Computed values

| Compound | Space group | System | Theory | Remark | Result | experiment |
|---|---|---|---|---|---|---|
| RaZn2P2 | P-3m1, #164 | - | DFT (r2SCAN) | - | hole mass in the heaviest direction 0.84 mₑ; holes' distance to the next band at their edge 0.00 eV; electrons' least distance to the next band, among the states near their edge 0.51 eV; holes' least distance to the next band, among the states near their edge 0.00 eV; distance from the electrons' edge to the other spin's 0.00 eV; distance from the holes' edge to the other spin's 0.00 eV | - |
| Ca3Cu2Al2As4 | R-3m | - | r2SCAN+rVV10 | - | density 4.26 g/cm³; cohesive energy 4.03 eV/atom | - |
| Sr2HfSnO6 | R-3, #148 | - | r2SCAN, averaged at 300 K | - | mean hole mass 2.47 mₑ | - |
| Li2GeTeO6 | R3, #146 | - | DD-r2SCANH with spin-orbit coupling | - | computed band gap 6.92 eV | band gap 4.65 eV (powder, diffuse reflectance) |
| Ni2P3S | Pm, #6 | - | DFT (r2SCAN) | - | formation energy -0.41 eV/atom | - |
| Ba3TbHg3Tl | P4mm, #99 | - | a learned potential, quasi-harmonic to first order, on a structure that the potential relaxed and DFT didn't | - | mean linear thermal expansion at 300 K by a learned potential 15.0 10⁻⁶/K; mean linear thermal expansion from 300 to 1000 K by a learned potential 15.1 10⁻⁶/K; mean Grüneisen parameter at 300 K by a learned potential 1.30; thermal pressure coefficient at 300 K by a learned potential 1.66 MPa/K; thermal expansion along a at 300 K by a learned potential 14.2 10⁻⁶/K; thermal expansion along b at 300 K by a learned potential 14.2 10⁻⁶/K | - |
| Pa3Co4Ni2Ga5 | Immm, #71 | - | DFT (r2SCAN) | - | magnetic moment 0.00 μB/atom | - |
| HfTiGa2 | P4/mmm | - | DFT (PBEsol) | - | resistivity at 300 K of a square wire 8 nm wide 23.2 μΩ cm | - |
| ZrCl4 | Cmmm, #65 | - | r2SCAN+D4 | - | volume 27.3 Å³/atom | ZrCl4 (P2/c): volume 27.82 Å³/atom (diffraction) |
| SrYAgS3 | C2/m, #12 | - | an independent-particle absorption spectrum (r2SCAN, shifted to HSE06's gap) | - | electronic permittivity by independent particles 5.78; long-wave birefringence by independent particles 0.034; long-wave refractive index by independent particles 2.40; spread of the onset of absorption between polarisations 0.92 eV; computed height of the onset of absorption above the band gap 0.86 eV | - |
| Sc2ZrAlC2 | P63/mmc, #194 | wavelength: 633, thickness: 10 | PBEsol, for the best-conducting or the mean polarisation | above a zero of ε1 at 2.21 eV that is too damped to count | energy of the lowest plasmon for the best-conducting or the mean polarisation 15.17 eV | - |
| CsPa2S6 | P4/mmm, #123 | - | r2SCAN+rVV10 | - | formation energy -1.51 eV/atom | - |